| Compound | Space group | System | Theory | 589 nm refractive index with excitonic contributions included | experimental value |
|---|---|---|---|---|---|
| CaTl2I4 | C2/m, no. 12 | -3.6% axial strain in the [010] direction | G0W0+BSE | 2.303 | - |
| strontium scandate | Ama2, no. 40 | - | HSE06+BSE | 1.952 | - |
| AlB2N3 | Imm2, no. 44 | -1.5% axial strain along [010] at fixed cross-section | HSE06+BSE | 2.159 | - |
| CaBi2SnO6 | R3, no. 146 | at 6 gigapascals | HSE06+BSE | 2.578 | - |
| RaSrBr4 | R-3m, no. 166 | - | HSE06+BSE | 1.961 | - |
| orthorhombic perovskite lanthanum scandium oxide | - | +2.4% axial strain in the [010] direction | G0W0+BSE | 2.103 | LaScO3 (Pnma): refractive index 2.15 (film, ellipsometry at 400 nm) |
| cubic strontium titanium oxide | - | +3.38% [110]/[001] shear strain | HSE06+BSE | 2.526 | unstrained SrTiO3 (Pm-3m): refractive index 2.49 (average index) |
| AlN | Fm-3m | -3% biaxial strain in the (110) plane, other dimensions held | G0W0+BSE | 2.305 | unstrained AlN (P63mc): refractive index 2.2 |